Calculations on LaGaSe2 (lanthanum gallium selenide) (P21) (at 2 GPa) with AM05 yield an atomic volume of 23.3 Å³/atom.

When unstrained LuPd2Sn (Fm-3m) is measured, the resistivity is 64.4 μΩ cm (polycrystal, 300 K, ac van der Pauw four-probe). Calculations on Heusler LuPd2Sn (on the lattice of ScPd2Sn) with r2SCAN yield an electron-phonon resistivity at 300 K of 34.4 μΩ cm.

Calculations on the Pd-Au-Zn compound PdAuZn (I4mm) with r2SCAN yield a lowest Γ-point phonon frequency excluding acoustic modes (imaginary reported as negative) of 91.15 1/cm.

With r2SCAN, we obtain for the W-Cu compound W3Cu (Immm) an electron-phonon interaction constant lambda of 0.622 and an electronic MFP λ_e (T = 300 K) of 4.380 nm.